DFT results

Rb₂CeMnO₄ (space group P2/m) by r2SCAN+U => elastic constant (C11) 136 GPa, elastic constant (C12) 70.8 GPa, elastic constant (C13) 38.4 GPa, elastic constant (C22) 148 GPa, elastic constant (C23) 41.8 GPa, elastic constant (C33) 154 GPa
Cs₂CaZn₂S₄ (space group C2/m) by r2SCAN+rVV10 => energy above hull 9 meV/atom, cohesive energy 3.66 eV/atom, density 4.00 g/cm³
RhAuAl2 (space group Cm) by r2SCAN => formation energy -0.70 eV/atom
MgNiW2O8 (space group P1) by r2SCAN+U => electron density of states mass 12 m_e, effective density of conduction states at 300 K 1e+21 per cm³, distance to the next conduction band of its spin 0.02 eV, hole mass 3.2 m_e, hole density of states mass 6.6 m_e, effective density of valence states at 300 K 4.2e+20 per cm³
YNiSi (space group P-6m2) by r2SCAN => interband ε2 (3 eV) 3.7, interband ε2 (5 eV) 7.9
WFe₅Al₂ (space group I4/mmm) by r2SCAN => mean Bader charge (W) -0.02 e, mean Bader charge (Fe) -0.55 e, mean Bader charge (Al) 1.39 e
Lu5Sn3 (space group P63/mcm) by r2SCAN => mean interband ε2 from 800 to 2500 nm 21
Tl2ErBiS4 (space group P2/m) by r2SCAN+rVV10 => nearest neighbours (Er–S) 2.73 Å, nearest neighbours (Bi–S) 2.81 Å, nearest neighbours (Tl–S) 3.15 Å
MnRuPdGa (space group F-43m) by r2SCAN => wavelength (dip in reflectance) 670 nm, reflectance (dip in reflectance) 47 %
Cs₂Rb₂RuO₄ (space group C2/m) by r2SCAN => electrons per atom (filled shells, O 2p) 5.1, band centre from the valence band top (filled shells, O 2p) -2.57 eV
C₂₁H₁₆O₃ (space group P2₁) by r2SCAN+rVV10 => calculated least direct gap 2.83 eV
SiSe₂F₅ (space group C2/m) by r2SCAN+rVV10 => field gradient Vzz (Si) 6.13 ×10²¹ V/m², field gradient's asymmetry (Si) 0.25, field gradient Vzz (Se) -37.9 ×10²¹ V/m², field gradient's asymmetry (Se) 0.54
Ba₂GaSi (space group P2₁/m) by r2SCAN => volume 33.8 Å³/atom
Ta4Co2C (space group Fd-3m) by r2SCAN => field gradient Vzz (Co) 1.94 ×10²¹ V/m², field gradient's asymmetry (Co) 0.00, quadrupole coupling size (Co) 19.7 MHz, highest NQR line (Co) 4.21 MHz, field gradient Vzz (C) -0.09 ×10²¹ V/m², field gradient's asymmetry (C) 0.00
CsLiAc2Se4 (space group Cmcm) by r2SCAN+rVV10 => quadrupole coupling size (Li) 0.052 MHz, highest NQR line (Li) 0.026 MHz, field gradient Vzz (Ac) 5.79 ×10²¹ V/m², field gradient's asymmetry (Ac) 0.53
Hf₂TiNiCu₂Al₃ (space group Amm2) by r2SCAN => elastic constant (C44) 74.1 GPa, elastic constant (C55) 114 GPa, elastic constant (C66) 125 GPa
La₈As₅S₃ (space group R-3m) by r2SCAN+rVV10 => elastic constant (C11) 134 GPa, elastic constant (C12) 41.0 GPa, elastic constant (C13) 56.4 GPa, elastic constant (C33) 116 GPa, elastic constant (C44) 62.5 GPa, elastic constant (C14) -22.3 GPa
RbCrUO₆(NO₃) (space group P2₁/c) by r2SCAN => hole mass (along b) 6.5 m_e, hole mass (at 2° from c) 6.8 m_e, hole mass (at 2° from the normal to the bc plane) 34 m_e
BAsSe₄ (space group I-4) by r2SCAN+rVV10 shifted to the HSE06 gap => refractive index at long wavelengths 2.90, electronic permittivity 8.42, refractive index at 589 nm 3.57, birefringence at long wavelengths 0.114, birefringence at 589 nm 0.032, onset of direct absorption at 1 per μm 2.01 eV
GdYb3V4O16 (space group C222) by r2SCAN => volume 13.1 Å³/atom
LiAg₂IrF₈ (space group P2/m) by r2SCAN+rVV10 => formation energy -1.76 eV/atom
Ba₂Pt₃Si₅ (space group Ibam) by r2SCAN => mean Bader charge (Ba) 1.24 e, mean Bader charge (Pt) -1.37 e, mean Bader charge (Si) 0.33 e
UP2O8I (space group C2/m) by r2SCAN => mean electron effective mass 4.60 m_e
C₃H₄BrN₃O₃Pb (space group Pna2₁) by HSE06 => calculated least direct gap 4.30 eV, calculated band gap with spin-orbit coupling 4.20 eV, calculated least direct gap with spin-orbit coupling 4.21 eV
LaScO₂Te (space group Cmcm) by r2SCAN (remark: elastically unstable) => density 5.78 g/cm³
Eu₂Si₅N₈ (space group Pmn2₁) by r2SCAN => electrons per atom (filled shells, Eu 5d) 0.9, band centre from the valence band top (filled shells, Eu 5d) -4.66 eV, electrons per atom (filled shells, Eu 4f) 6.9, band centre from the valence band top (filled shells, Eu 4f) -0.21 eV, electrons per atom (filled shells, Si 3p) 1.1, band centre from the valence band top (filled shells, Si 3p) -7.62 eV
FePO₄ (space group P-1) by r2SCAN+U => largest spin moment within a sphere 3.91 μB; vs observed: FePO4 (Pnma): ordered moment 4.15 μB (for Fe, at 2 K, by neutron diffraction, on a powder)
HfZrNiSi₂ (space group C2/m) by r2SCAN => formation energy -0.93 eV/atom
RbKPtP₂ (space group Cmcm) by r2SCAN+rVV10 => field gradient Vzz (Rb) -6.51 ×10²¹ V/m², field gradient's asymmetry (Rb) 0.73, quadrupole coupling size (Rb) 21.0 MHz, highest NQR line (Rb) 11.4 MHz, field gradient Vzz (K) 2.52 ×10²¹ V/m², field gradient's asymmetry (K) 0.85
K₃SmTb₂Te₆ (space group C2/m) by r2SCAN+rVV10 => hole mass (along b) 0.38 m_e, hole mass (along a) 0.38 m_e, hole mass (normal to the ab plane) 2.1 m_e
BaPd₄SnAs₂ (space group P4/mmm) by r2SCAN => electrons per atom (filled shells, Ba 5p) 6.0, band centre from the Fermi level (filled shells, Ba 5p) -13.29 eV, electrons per atom (filled shells, Pd 4d) 9.3, band centre from the Fermi level (filled shells, Pd 4d) -3.10 eV, electrons per atom (filled shells, Sn 5s) 1.4, band centre from the Fermi level (filled shells, Sn 5s) -7.95 eV
CaY₄Sb₅ (space group Immm) by r2SCAN+rVV10 => shear modulus 31.1 GPa, Young's modulus 79.6 GPa, Poisson ratio 0.28, density 5.56 g/cm³, hydrostatic bulk modulus 59.5 GPa, universal anisotropy index 1.9